Task: estimate the DFT (PBEsol) result for OsTcO6 (P4/mmm).
Answer: mean density of states in a window of roughly ±0.2 eV centred on E_F 0.297 states/eV per atom

Q: What does SevenNet-l3i5 (machine-learned potential) give for hcp Ti?
A: The volume per atom is 17 Å3/atom.
Experimentally, it has a volume of 17.66 Å³/atom (diffraction).

Task: estimate the DFT (PBEsol) result for B2Mn (P6/mmm, no. 191) (at 20 GPa).
Answer: volume per atom 7 Å3/atom
In the lab, B2Mn (P6/mmm) at ambient pressure shows a volume of 7.92 Å³/atom (diffraction).

Task: estimate the PET-OMAD-S (machine-learned potential) result for AsCaISr (Pmm2, no. 25).
Answer: E_f -1.2 eV per atom

Task: estimate the DFT (PBEsol) result for Mg5O7Zn2 (C2/m, no. 12) (+3% uniaxial strain along [010]).
Answer: m_h* (harmonic average over directions) 2.172 m₀, strain energy per atom 5.080 meV per atom and axial stress under uniaxial loading (tensile positive) 5.476 GPa

Task: estimate the DFT (PBEsol) result for Si2TiV (Pmmm, no. 47).
Answer: mean density of states in a window of roughly ±0.2 eV centred on E_F 0.712 states/eV per atom and average Fermi velocity 3.772 10⁵ m/s

Task: estimate the r2SCAN meta-GGA result for CN4Zr5 (C2/m, no. 12).
Answer: cell parameter a 10.82 Å, unit-cell edge length b 3.262 Å, lattice parameter c 7.996 Å, density 7.087 g cm⁻³, nearest-neighbor distance averaged over all atoms 2.281 Å and ∠(a, c) of the conventional cell 119.5 °

Q: What does DFT (PBEsol) give for CaCd2P2 (P-3m1) (+1.6% uniaxial strain along [11-20], other dimensions held) (remark: doubtful)?
A: The mean electronic dielectric constant ε_∞ is 12.34 and the directionally averaged long-wavelength refractive index is 3.513.

Q: What does PET-MAD-S 1.6 (machine-learned potential) give for CdBe3F8 (C2/m)?
A: The volume per atom is 9 Å3/atom.

Task: estimate the DFT-LDA result for AgCo (P3m1, no. 156) (spins alternating (11-20) planes).
Answer: net spin moment 0.0 Bohr magnetons per atom

Task: estimate the PET-OMat-S (machine-learned potential) result for Cl2MnS4Sc2 (I4/mmm, no. 139).
Answer: lowest optical-branch frequency at the BZ center (negative for an imaginary mode) -64.76 cm-1

Q: What does DFT (PBE) give for a two-dimensional structure of CeTe3 (+2% biaxial strain in its plane)?
A: The largest atomic spin magnetic moment is 0.616 Bohr magnetons.

Q: What does MACE-MPA-0 (machine-learned potential) give for CrHf2N4Ti (P2/m, no. 10)?
A: The volume per atom is 10 Å3/atom.

Q: What does PET-OMat-S (machine-learned potential) give for Na3PO4 (I-42m) (remark: without LO-TO splitting)?
A: The highest phonon wavenumber at q = 0 (without LO–TO splitting) is 954 cm-1.

Task: estimate the DFT (PBEsol) result for C2HfSi (R3m, no. 160) (+3% biaxial strain in the (0001) plane).
Answer: cell parameter a 3.381 Å, lattice parameter c 65.52 Å, density 7.085 g cm⁻³, nearest-neighbor distance averaged over all atoms 1.987 Å, shortest Hf–neighbor distance in the first coordination shell 2.104 Å and largest Hf–ligand distance in the first coordination shell 2.202 Å

Q: What does DFT (PBE) give for Mg3SSeTe (Imm2)?
A: The density is 3.101 g cm⁻³, the nearest-neighbor distance averaged over all atoms is 2.585 Å, the cell parameter a is 4.307 Å, the unit-cell edge length b is 4.310 Å, the lattice parameter c is 17.98 Å and the mean distance between the magnesium site and the 4 closest atoms is 2.628 Å.

Task: estimate the DFT (PBEsol) result for YScGaN3 (I4mm) (on the lattice of YScAlN3).
Answer: effective mass of electrons 0.24 m₀

Task: estimate the DFT (PBEsol) result for a two-dimensional structure of BrPTi (-1.5% uniaxial strain in its plane, at right angles to a shortest lattice vector).
Answer: computed E_gap 0.0 eV

Q: What does revPBE+D3(BJ)-ATM give for Ta3VO10 (Pm) (at 5 GPa)?
A: The volume per atom is 13 Å3/atom.

Q: What does DFT (PBEsol) give for ordered ScIn0.5Ga0.5O3 (Cm, no. 8) (+1.2% biaxial strain in the (001) plane)?
A: The cell parameter a is 11.52 Å, the unit-cell edge length b is 3.189 Å, the lattice parameter c is 6.789 Å, the density is 5.142 g cm⁻³, the nearest-neighbor distance averaged over all atoms is 2.002 Å and the shortest Ga–neighbor distance in the first coordination shell is 1.893 Å.

Task: estimate the DFT (PBEsol) result for WMoCSi (P3m1) (-1% biaxial strain in the (0001) plane).
Answer: cell parameter a 2.932 Å, lattice parameter c 6.554 Å, density 10.89 g cm⁻³, nearest-neighbor distance averaged over all atoms 2.270 Å, shortest Mo–neighbor distance in the first coordination shell 2.198 Å and largest Mo–ligand distance in the first coordination shell 2.198 Å

Task: estimate the rev-vdW-DF2 result for As2CuP2Pd5 (Fmm2, no. 42) (+2.4% biaxial strain in the (010) plane).
Answer: computed E_gap 0.0 eV

Q: What does DFT (PBEsol) give for CaMg2Bi2 (P-3m1)?
A: The Debye temperature derived from elastic moduli is 219.1 K.

Q: What does DFT (PBE) give for KLaO6Ti2 (P4/mmm, no. 123) (-1.6% biaxial strain in the (001) plane)?
A: The relative change in the (001) interplanar spacing is 1.264 %.

Q: What does DFT (PBEsol) give for Pt3Ga7 (Im-3m) (remark: doubtful: it includes the strain energy of another functional's geometry)?
A: The E_f is -0.5 eV per atom.

Q: What does DFT (PBE) give for Al3Ir2Mn3 (P-6m2, no. 187) (+2% uniaxial strain along [0001], other dimensions held)?
A: The mean density of states in a window of roughly ±0.2 eV centred on E_F is 0.604 states/eV per atom, the spin polarisation near the Fermi level is -31.16 %, the largest atomic spin magnetic moment is 3.466 Bohr magnetons, the strain energy per atom is 3.862 meV per atom and the axial stress under uniaxial loading (tensile positive) is 4.357 GPa.

Task: estimate the r2SCAN meta-GGA result for GeO6Si2 (C222, no. 21) (+0.5% uniaxial strain along [100]).
Answer: cell parameter a 5.144 Å, unit-cell edge length b 9.009 Å, lattice parameter c 5.634 Å, density 2.860 g cm⁻³, nearest-neighbor distance averaged over all atoms 1.623 Å and shortest Si–neighbor distance in the first coordination shell 1.608 Å

Q: What does DFT (PBEsol) give for O5Sn2W (C2/m, no. 12) (on the lattice of Pb2WO5)?
A: The nearest-neighbor distance averaged over all atoms is 1.964 Å and the average Sn-site bond length (first coordination sphere) is 2.349 Å.

Q: What does GW (G₀W₀@PBE) give for ordered Al0.75Ga0.25N (Pm-3m, no. 221)?
A: The computed minimum direct band gap is 3.468 eV.
In experiments on Al0.75Ga0.25N (alloy, P63mc), the band gap is 5.2 eV (film, doped, 295 K, photoluminescence).

Q: What does SevenNet-0 (machine-learned potential) give for BaHfO7Ti2 (Imma, no. 74)?
A: The lowest optical-branch frequency at the BZ center (negative for an imaginary mode) is -241.7 cm-1.

Q: What does DFT (PBE) give for Al2Mo3Nb3 (R32, no. 155) (+2% biaxial strain in the (0001) plane)?
A: The volume per atom is 17 Å3/atom.

Q: What does r2SCAN meta-GGA give for CrHfSb2 (P-3m1, no. 164) (remark: not the ground state)?
A: The net spin moment is 0.8 Bohr magnetons per atom.